DFT results

| Formula | Space group | measured | Functional | Remark | Result |
|---|---|---|---|---|---|
| Ca(O2)2 | I41/amd | - | DFT (r2SCAN) | - | largest atomic magnetic moment 0.33 Bohr magnetons; μ_0M_s 0.00 T; E(lowest non-FM order) − E(FM) -8 meV per magnetic atom |
| monoclinic MgV2F6 (magnesium vanadium fluoride) | No. 3 | - | DFT-PBE | - | largest atomic magnetic moment 2.26 Bohr magnetons; μ_0M_s 0.32 T; E(lowest non-FM order) − E(FM) -72 meV per magnetic atom |
| orthorhombic MgMn2(BO3)2 | No. 18 | - | r2SCAN+U | - | largest atomic magnetic moment 4.24 Bohr magnetons; μ_0M_s 0.00 T; E(lowest non-FM order) − E(FM) -14 meV per magnetic atom |
| cubic CsEuF3 (cesium europium fluoride) | No. 221 | - | DFT (r2SCAN) | the magnetic order is undecided | largest atomic magnetic moment 6.72 Bohr magnetons; μ_0M_s 0.75 T; magnitude of the spin polarization at the Fermi level 91 %; E(lowest non-FM order) − E(FM) 2 meV per magnetic atom |
| CsCoCl3 | P63/mmc | ordered moment = 3.11 μB (single crystal, for Co, neutron diffraction) | DFT-PBE | - | largest atomic magnetic moment 2.49 Bohr magnetons; μ_0M_s 0.00 T; magnitude of the spin polarization at the Fermi level 0.0 % |
| L12 FePd3 | Pm-3m | ordered moment = 3.1 μB (ordered, for Fe), saturation moment per atom = 1.09 μB (experimental moment per formula unit) | DFT-PBE | - | largest atomic magnetic moment 3.35 Bohr magnetons; μ_0M_s 0.85 T; magnitude of the spin polarization at the Fermi level 48 %; E(lowest non-FM order) − E(FM) 49.2 meV per magnetic atom |
| monoclinic Cs2MnI4 (cesium manganese iodide) | No. 11 | - | r2SCAN+U+rVV10 | - | largest atomic magnetic moment 4.49 Bohr magnetons; μ_0M_s 0.00 T; E(lowest non-FM order) − E(FM) -1 meV per magnetic atom |
| tetragonal LiMn4Sb3 (lithium manganese antimonide) | No. 119 | - | r2SCAN+rVV10 | - | largest atomic magnetic moment 4.16 Bohr magnetons; μ_0M_s 0.00 T; E(lowest non-FM order) − E(FM) -290.5 meV per magnetic atom |